{"formula": "Fe4IrAl5", "sg": "P4/mmm", "case": "under biaxial strain of -1.6% in the (001) plane", "xc": "DFT (PBEsol)", "cell parameter a [angstrom]": 2.837, "lattice parameter c [angstrom]": 14.54, "calculated density [g/cm³]": 7.811, "avg. NN distance rNN [angstrom]": 2.465, "d_min(Al–first shell) [angstrom]": 2.449, "maximum first-shell Al–neighbour separation r_max [angstrom]": 3.198}
{"formula": "CeCu2Si2", "sg": "I4/mmm", "xc": "r2SCAN meta-GGA", "cell parameter a [angstrom]": 4.066, "lattice parameter c [angstrom]": 9.748, "calculated density [g/cm³]": 6.663, "avg. NN distance rNN [angstrom]": 2.522, "d_min(Cu–first shell) [angstrom]": 2.391, "maximum first-shell Cu–neighbour separation r_max [angstrom]": 2.391, "measured": "a = 4.1, c = 9.91 Å (X-ray powder diffraction)"}
{"formula": "body-centered cubic strontium", "case": "under biaxial strain of +1.5% in the (111) plane", "xc": "r2SCAN meta-GGA", "cell parameter a [angstrom]": 4.854, "calculated density [g/cm³]": 2.545, "avg. NN distance rNN [angstrom]": 4.152, "d_min(Sr–first shell) [angstrom]": 4.152, "maximum first-shell Sr–neighbour separation r_max [angstrom]": 4.221, "lattice strain Δd/d0 of the (111) planes [%]": -0.368, "measured": "unstrained Sr (γ (bcc), Im-3m): a = 4.85 Å (high-temperature phase); unstrained Sr (γ, bcc, Im-3m): density = 2.52 g/cm³ (high-temperature phase, actual measurement temperature unclear)"}
{"formula": "scandium dioxide", "sg": "C2/m", "xc": "HSE06 hybrid DFT", "cell parameter a [angstrom]": 6.552, "cell parameter along the b axis [angstrom]": 3.364, "lattice parameter c [angstrom]": 5.742, "calculated density [g/cm³]": 4.060, "avg. NN distance rNN [angstrom]": 1.882, "β (conventional cell) [degrees]": 95.73}
{"formula": "CaFe2C2", "sg": "I4/mmm", "case": "6 GPa", "xc": "r2SCAN meta-GGA", "cell parameter a [angstrom]": 3.432, "lattice parameter c [angstrom]": 9.564, "calculated density [g/cm³]": 5.182, "avg. NN distance rNN [angstrom]": 2.093, "d_min(Ca–first shell) [angstrom]": 2.907, "maximum first-shell Ca–neighbour separation r_max [angstrom]": 3.432}
{"formula": "SrPd5", "sg": "F-43m", "xc": "DFT (PBEsol)", "cell parameter a [angstrom]": 7.485, "calculated density [g/cm³]": 9.817, "avg. NN distance rNN [angstrom]": 2.789, "measured": "SrPd5 (Cu5Ca type, P6/mmm): density = 9.266 g/cm³"}
{"formula": "Ca2Au2GaSn3", "sg": "Cm", "case": "0.5 GPa", "xc": "r2SCAN meta-GGA", "cell parameter a [angstrom]": 11.42, "cell parameter along the b axis [angstrom]": 4.492, "lattice parameter c [angstrom]": 7.359, "calculated density [g/cm³]": 7.990, "avg. NN distance rNN [angstrom]": 2.842, "average distance from the Au site to its 9 nearest neighbors [angstrom]": 3.020}
{"formula": "Pr2Zr2O5S2", "sg": "I4/mmm", "case": "7.5 GPa", "xc": "DFT (PBEsol)", "cell parameter a [angstrom]": 3.889, "lattice parameter c [angstrom]": 23.51, "calculated density [g/cm³]": 5.683, "avg. NN distance rNN [angstrom]": 2.228, "d_min(S–first shell) [angstrom]": 2.788, "maximum first-shell S–neighbour separation r_max [angstrom]": 3.408}